DFT results

HSE06@PBE predicts that Mg4SSeTe2 (P1) has a calculated band gap of 2.8 eV. PBEsol predicts that CuPdCo (P-3m1) ((0001) biaxial strain, ε = -0.75%) (remark: doubtful) has an average in-plane stress (tensile positive) of -2.948 GPa. PBEsol predicts that SiGe (R3m) ((0001) biaxial strain, ε = -0.5%) has a perpendicular strain ε_⊥ along the (0001) normal of 0.213 %. PET-OMAD-S (machine-learned potential) predicts that In2NAs (P3m1) ((10-10) biaxial strain, ε = -0.5%) has a volume per atom of 21 Å^3/atom. PBEsol gives TiSnBa2O6 (P4/mmm) ((110) biaxial strain, ε = -0.5%) a perpendicular strain ε_⊥ along the (110) normal of 0.313 %. PET-OMat-S (machine-learned potential) gives In4Ga2P3As3 (Cm) (+2% uniaxial strain along [001]) a strain energy of 1.942 meV per atom and a uniaxial stress σ (positive in tension) of 1.205 GPa. PET-OMat-S (machine-learned potential) predicts that SrTiO3 (strontium titanium oxide) (P4mm) (at p = 20 GPa) has a volume per atom of 11 Å^3/atom. As measured, SrTiO3 (Pm-3m) at ambient pressure has a volume of 11.91 Å³/atom (diffraction). LDA gives GaInNAs (R3m) (+2% biaxial (11-20) strain at constant perpendicular cell length) a DOS near E_F (about ±0.2 eV) of 0.306 states/eV per atom, a strain energy of 8.579 meV per atom and an average in-plane stress (tensile positive) of 3.644 GPa. PBE gives LaNbO4 (lanthanum orthoniobate) (Cmmm) (at p = 1.5 GPa) an electron effective mass of 0.79 mₑ. PBE predicts that Ru2PbSrO6 (I-42m) has a magnetic moment of 0.3 μ_B/atom. HSE06 predicts that NaLaSn2O6 (Fm-3m) has a calculated band gap of 3.4 eV. PBEsol gives InAl2Sc3N6 (C2/m) a calculated minimum vertical band gap of 0.775 eV. PBE gives B5AlP4As2 (Cm) (remark: doubtful: it includes the strain energy of another functional's geometry) a heat of formation of -0.2 eV per atom. PBE predicts that NiPtIrRu (Pmmm) has a DOS near E_F (about ±0.2 eV) of 1.718 states/eV per atom and an average v_F of 2.814 10⁵ m/s. PBEsol predicts that InBPAs (P3m1) ((10-10) biaxial strain, ε = +0.8%) has a unit cell dimension c of 6.444 Å, a crystal density of 4.988 g/cm^3, a ⟨d_NN⟩ of 2.151 Å, a minimum first-shell distance around In of 2.456 Å, a longest In–neighbour distance in the first coordination sphere of 2.627 Å and a perpendicular strain ε_⊥ along the (10-10) normal of -0.553 %. r2SCAN predicts that ScTaO4 (scandium orthotantalate) (Cmc2_1) has a calculated minimum vertical band gap of 4.080 eV.